Calculated properties

DFT-HSE06 gives chalcopyrite magnesium germanium diphosphide an atomic volume of 22 A^3/atom. DFT-PBEsol predicts that hexagonal Zr5Sb3S (space group P6_3/mcm) has an atomic volume of 20 A^3/atom. DFT-r2SCAN gives PbNb8O14 (space group Pbam) an atomic volume of 12 A^3/atom. r2SCAN+rVV10 gives monoclinic Ag2Te2S (space group C2/m) an atomic volume of 27 A^3/atom. r2SCAN+rVV10 predicts that tetragonal Cu2TeS (space group P-4m2) has an atomic volume of 20 A^3/atom. r2SCAN+D4 predicts that orthorhombic Sb2TeSe5 (space group Cmcm) has an atomic volume of 32 A^3/atom. DFT-r2SCAN gives rhombohedral Tm2Zn17 (space group R-3m) an atomic volume of 15 A^3/atom. In the lab, it shows a volume of 15.91 Å³/atom (diffraction). DFT-r2SCAN predicts that monoclinic Sc5NbN4 (space group C2/m) has an atomic volume of 14 A^3/atom. HSEsol gives tetragonal Tl2CdSnTe4 (space group I-42m) an atomic volume of 32 A^3/atom. Measurements on it find a volume of 32.02 Å³/atom (175 K, diffraction). r2SCAN+rVV10 predicts that orthorhombic CuPdSbS3 (space group P2_12_12_1) has an atomic volume of 20 A^3/atom. DFT-r2SCAN predicts that orthorhombic NdIrGe (space group Pnma) has an atomic volume of 20 A^3/atom. r2SCAN+rVV10 gives orthorhombic Ho2InTe (space group Cmcm) an atomic volume of 28 A^3/atom. DFT-r2SCAN predicts that Ni2Ir (space group Immm) has an atomic volume of 12 A^3/atom. DFT-r2SCAN gives cubic Mg6GaO8 (space group Fm-3m) an atomic volume of 10 A^3/atom. r2SCAN+rVV10 gives orthorhombic Tl5Nb2S4Br9 (space group Immm) an atomic volume of 29 A^3/atom. DFT-r2SCAN gives monoclinic SrP2O6 (strontium metaphosphate) (space group P2_1/c) an atomic volume of 14 A^3/atom. r2SCAN+rVV10 gives trigonal Bi8Se7 (space group P-3m1) an atomic volume of 30 A^3/atom. r2SCAN+rVV10 gives tetragonal Ba2OTe (space group P4/nmm) an atomic volume of 32 A^3/atom. Experiment gives Ba2OTe (P4/nmm) a volume of 31.49 Å³/atom (200 K, diffraction). r2SCAN+rVV10 gives tetragonal MgZnSe2 (space group P-4m2) an atomic volume of 24 A^3/atom. DFT-r2SCAN gives HfTi2C3 (space group Immm) an atomic volume of 11 A^3/atom. DFT-r2SCAN predicts that CsPO2F2 (space group Pnma) has an atomic volume of 19 A^3/atom. When it is measured, the volume is 19.26 Å³/atom (diffraction). DFT-r2SCAN predicts that MnVO4 (space group Cmcm) has an atomic volume of 12 A^3/atom. DFT-r2SCAN gives trigonal Ba2GaSn3 (space group P3m1) an atomic volume of 34 A^3/atom. r2SCAN+rVV10 gives monoclinic TlAgCd2Se4 (space group Cm) an atomic volume of 29 A^3/atom.